Computed values

Fe4WTeO12 (Cmmm) was studied in GGA-PBEsol, where its total magnetic moment per atom equals 0.26 μ_B/atom. calcium orthostannate (Pbam) (-1.5% uniaxial strain along [001]) was studied in GGA-PBE, where its cell length a equals 5.798 angstrom, its b equals 9.895 angstrom, its c-axis lattice parameter equals 3.253 angstrom, its density ρ equals 4.677 g/cm3, its ⟨dNN⟩ equals 2.176 angstrom and its minimum distance from Sn to its nearest neighbors equals 2.062 angstrom. Experiment gives Ca2SnO4 (orthorhombic Pb2PtO4-type, Pbam) a = 5.75, b = 9.699, c = 3.266 Å (powder XRD, on the paper's own axes). cubic sodium selenoantimonate (I-43m) (-1.2% biaxial strain in the (001) plane) was studied in GGA-PBE, where its mean atomic volume equals 26.6 Å^3/atom. Experimentally, unstrained Na3SbSe4 (I-43m) has a volume of 26.38 Å³/atom (diffraction). Rh2FeCr (I4/mmm) was studied in SevenNet-0 (machine-learned potential), where its heat of formation equals -0.08 eV per atom.